Calculated properties

* 39R-SiC: r²SCAN+rVV10 computed smallest direct gap 3.344 eV; vs experimental value: SiC (3C, F-43m): smallest direct gap = 6.0 eV (298 K)
* Li<sub>2</sub>CuSb (space group F-43m, no. 216), +2% biaxial strain in the (001) plane: PET-MAD-S 1.6+D3(BJ) (machine-learned potential) volume 15 Å³/atom
* cubic BaTiO<sub>3</sub>, +1.5% biaxial strain in the (001) plane, other dimensions held: optB86b-vdW mean electron effective mass 0.60 m_e; vs experimental value: unstrained BaTiO3 (phase not stated): electron mass = 10 m_e (smallest effective mass, slightly oxygen-deficient)
* MgZn<sub>4</sub>O<sub>5</sub> (space group R-3m, no. 166), -0.5% biaxial strain in the (0001) plane: r²SCAN computed smallest direct gap 2.062 eV; vs experimental value: Zn0.8Mg0.2O (alloy, Fm-3m): smallest direct gap = 4.73 eV (film, abstract says band gap)
* TaS2, sheet, +4% biaxial strain in its plane: GGA-PBEsol (remark: without LO-TO splitting) highest zone-center phonon frequency 383 cm-1
* In<sub>2</sub>GaAlP<sub>4</sub> (space group R3m, no. 160): GGA-PBEsol density 4.104 g/cm³, mean distance to the nearest neighbour 2.418 Å, lattice constant a 4.005 Å, lattice constant c 39.34 Å, mean distance from the P site to its 4 nearest neighbours 2.456 Å
* lithium niobite (LiNbO<sub>2</sub>), +1% biaxial strain in the (0001) plane, other dimensions held: GW (G₀W₀@PBE) computed smallest direct gap 2.307 eV
* MgPbO<sub>3</sub> (space group R3c, no. 161): MACE-MPA-0 (machine-learned potential) (remark: without LO-TO splitting) highest zone-center phonon frequency 603 cm-1
* cubic LaCuO<sub>3</sub>, started as P4/mmm: DFT-LDA (remark: doubtful: it includes the strain energy of another functional's geometry) energy relative to the R-3c structure 10.65 meV/atom
* KNbCl6 (space group F-43m), +2.4% biaxial strain in the (001) plane: HSE computed smallest direct gap 3.024 eV
* Rb<sub>7</sub>MnP<sub>4</sub> (space group Pmn2<sub>1</sub>, no. 31): GGA-PBE formation energy -0.2 eV/atom
* ilmenite-type LiNbO<sub>3</sub> (space group R-3, no. 148): GGA-PBE (remark: doubtful: it includes the strain energy of another functional's geometry) energy relative to the C2/m structure -23.73 meV/atom
* Cd<sub>2</sub>MgSe<sub>3</sub> (space group P3m1, no. 156), +4.5% uniaxial strain along [1-100]: r²SCAN hole mass (harmonic mean over directions) 0.321 m_e
* CuPt-ordered InGaSb<sub>2</sub>: GGA-PBE (remark: without LO-TO splitting) highest zone-center phonon frequency 199 cm-1
* FeCoNi (space group P3m1, no. 156), on the lattice of FeCoPd: GGA-PBEsol mean distance to the nearest neighbour 2.555 Å, mean distance from the Ni site to its 12 nearest neighbours 2.593 Å
* WMoO<sub>6</sub> (space group P2<sub>1</sub>/m, no. 11): rev-vdW-DF2 lattice constant a 3.840 Å, lattice constant b 3.738 Å, lattice constant c 14.21 Å, density 6.120 g/cm³, mean distance to the nearest neighbour 1.788 Å, β of the conventional cell 90.30 °
* MgHg2SeTe2 (space group P3m1), +0.75% shear strain between [0001] and [11-20]: DFT-LDA shear stress 0.090 GPa
* δ-WN (space group P-6m2, no. 187): GGA-PBE volume 10 Å³/atom; vs experimental value: volume = 10.23 Å³/atom (diffraction)
* GeSe<sub>2</sub> (space group P-3m1, no. 164): r²SCAN density of states within about 0.2 eV of the Fermi level 0.168 states/eV per atom, mean Fermi velocity 2.968 10⁵ m/s
* TiReS<sub>4</sub> (space group P-6m2, no. 187): PBEsol+D3(BJ)-ATM density of states within about 0.2 eV of the Fermi level 0.706 states/eV per atom, spin polarisation near the Fermi level 20.49 %, largest spin moment on one atom 0.251 μB
* ideal β-cristobalite SiO<sub>2</sub>, +3.6% uniaxial strain along [001]: Vashishta (force field) energy relative to the unstrained cell 3.216 meV/atom, uniaxial stress, positive in tension 1.690 GPa
* TaNbVN<sub>3</sub> (space group P3m1, no. 156), +1.2% biaxial strain in the (0001) plane: GGA-PBE computed band gap 0.0 eV
* Sb<sub>2</sub>SeTe<sub>2</sub>, ultrathin sheet, +1% biaxial strain in its plane: r²SCAN ionization energy 5.2 eV
* CSiGe (space group Cm, no. 8): SevenNet-0 (machine-learned potential) (remark: doubtful: it relaxed to a cell whose proportions differ from the given one's by over 8%) volume 14 Å³/atom
* RbVBr3 (space group P63/mmc): PET-OMat-S (machine-learned potential) volume 32 Å³/atom; vs experimental value: volume = 29.85 Å³/atom (diffraction)
* Cs<sub>3</sub>Ti<sub>2</sub>CrF<sub>12</sub> (space group Amm2, no. 38): GGA-PBEsol formation energy -3.1 eV/atom
* SbAlP<sub>2</sub> (space group P-4m2, no. 115): GGA-PBE (remark: without LO-TO splitting) highest zone-center phonon frequency 377 cm-1
* PdCuAl<sub>4</sub> (space group P4/mmm, no. 123): GGA-PBEsol (remark: doubtful: it includes the strain energy of another functional's geometry) formation energy -0.3 eV/atom
* Cd<sub>2</sub>AgZn (space group Fm-3m, no. 225): GGA-PBE density 8.662 g/cm³, mean distance to the nearest neighbour 2.915 Å, lattice constant a 6.733 Å, mean distance from the Cd site to its 8 nearest neighbours 2.915 Å
* PbGeC<sub>2</sub> (space group P-4m2, no. 115): PET-OMAD-S (machine-learned potential) formation energy 1.0 eV/atom
* ScGaN<sub>2</sub> (space group P3m1, no. 156), on the lattice of InGaN2: mBJ computed smallest direct gap 3.114 eV
* ZrNbIr<sub>2</sub> (space group Pm, no. 6), on the lattice of ZrNbNi2: GGA-PBEsol computed band gap 0.0 eV